According to revPBE+D3, copper iron selenide [P-42m] (remark: D3 may have made this false; in its own antiferromagnetic order) has a magnetic moment per atom of 0.00 Bohr magnetons per atom.
According to revPBE+D3, C14 Laves phase TiCr2 has a volume of 12.8 Å^3/atom. When it is measured, the volume is 14.05 Å³/atom (diffraction).
At the r2SCAN, at 300 K with vibrations level, zircon dysprosium vanadate shows a volume of 13.3 Å^3/atom. When it is measured, the volume is 13.34 Å³/atom (diffraction).
According to vdW-DF3-opt2, β-pyrochlore CsOs2O6 has an Os spin moment of 0.00 Bohr magnetons.
At the DFT (LDA) level, half-Heusler LuPtBi shows an a of 6.519 angstrom. As measured, LuPtBi (F-43m) has a = 6.58 Å (half-Heusler (MgAgAs type), single crystal, X-ray diffraction).
At the HISS level, gahnite (zinc aluminate) (based on the r2SCAN crystal structure) shows a computed energy gap of 7.13 eV.
According to BEEF-vdW, tetragonal diiron boride has a Fe spin moment of 2.10 Bohr magnetons. Experimentally, it has an ordered moment of 1.9 μB (tetragonal CuAl2-type, for Fe).
According to BEEF-vdW, sodium hexatitanate [C2/m] has a volume of 12.6 Å^3/atom. As measured, Na2Ti6O13 (C2/m) has a volume of 12.20 Å³/atom (diffraction).
According to AM05, alpha-spodumene (LiAlSi2O6) has a modulus of elasticity in shear (isotropic) of 77.6 GPa, an E (polycrystalline average) of 195 GPa, a Poisson's ratio (polycrystalline average) of 0.257, an elastic stiffness c11 of 207 GPa, an elastic stiffness c12 of 89.1 GPa and an elastic stiffness c13 of 98.1 GPa. Measurements on LiAlSi2O6 (C2/c) find a shear modulus of 72 GPa (spodumene, single crystal, 298 K, isotropic aggregate value) and a Poisson's ratio of 0.26 (spodumene, isotropic Voigt-Reuss-Hill average from single-crystal elastic constants). Measurements on LiAlSi2O6 (keatite type, P41212) find a Young's modulus of 118 GPa (ceramic).
According to hybrid DFT (HSE06), palmierite-type strontium orthophosphate has a modulus of elasticity in shear (isotropic) of 42.6 GPa, an E (polycrystalline average) of 110 GPa, a Poisson's ratio (polycrystalline average) of 0.294, an elastic stiffness c11 of 146 GPa, an elastic stiffness c12 of 64.6 GPa and an elastic stiffness c13 of 49.8 GPa.
At the revPBE level, hexagonal lanthanum oxysulfide [P-3m1] shows an a of 4.092 angstrom and a lattice parameter c of 7.011 angstrom. Experiment gives La2O2S (P-3m1) a = 4.051, c = 6.943 Å (A-type rare earth oxide).
At the G0W0@r2SCAN level, Ba6SbB3S12 [P2_1/c] (r2SCAN+rVV10 optimized structure) shows a computed direct band gap of 3.99 eV.
At the r2SCAN0 level, CuCd(SeO3)2 [P2_1/c] (based on the r2SCAN crystal structure) shows a computed energy gap of 5.43 eV.
According to MS2, cubic perovskite barium tin oxide has a volume of 14.3 Å^3/atom. When it is measured, the volume is 13.87 Å³/atom (diffraction).
At the DFT (r2SCAN) level, YAuGe [P63mc] shows a volume of 20.9 Å^3/atom. When YAuGe (P63mc) is measured, the volume is 20.52 Å³/atom (diffraction).
According to RPBE, tantalum trichloride [C2/m] has an a of 6.408 angstrom, a unit-cell parameter b of 10.057 angstrom, a lattice parameter c of 7.633 angstrom and a beta of 98.31 degrees.
At the hybrid DFT (HSE06) level, Heusler Co2FeGa shows a Co spin moment of 1.69 Bohr magnetons and a Fe spin moment of 3.23 Bohr magnetons.
According to hybrid DFT (HSE06), BaGd2ZnO5 [Pnma] has an enthalpy of formation of -2.90 eV/atom.
At the PBE0 level, filled skutterudite LaFe4Sb12 (remark: perhaps far from converged in the k-mesh) shows a modulus of elasticity in shear (isotropic) of 46.9 GPa, an E (polycrystalline average) of 113 GPa, a Poisson's ratio (polycrystalline average) of 0.209, an elastic stiffness c11 of 134 GPa, an elastic stiffness c12 of 30.8 GPa and an elastic stiffness c13 of 30.8 GPa. When LaFe4Sb12 (Im-3) is measured, the shear modulus is 57 GPa (skutterudite, 298 K, 99% dense), the Young's modulus is 141 GPa (ultrasound and nanoindentation) and the Poisson's ratio is 0.23 (skutterudite, 298 K, 99% dense).
At the G0W0@r2SCAN level, ilmenite-type manganese(II) titanate (cell and ions relaxed in r2SCAN+U) shows a computed energy gap of 3.31 eV.
At the DFT (r2SCAN) level, B2 ScAl [Pm-3m] shows an a of 3.370 angstrom. Experimentally, it has a = 3.45 Å (CsCl type, 298 K).
According to vdW-DF3-opt2, γ-Ni31Si12 has an a of 6.638 angstrom and a lattice parameter c of 12.221 angstrom. When it is measured, a = 6.671, c = 12.288 Å (hexagonal, X-ray diffraction).
According to BEEF-vdW, α-aluminum has an a of 4.022 angstrom. In experiments on it, a = 4.049 Å (fcc, powder XRD).
At the r2SCAN+D4 level, AlB2-type hafnium diboride [P6/mmm] shows an a of 3.131 angstrom and a lattice parameter c of 3.463 angstrom. In the lab, it shows a = 3.142, c = 3.476 Å (hexagonal).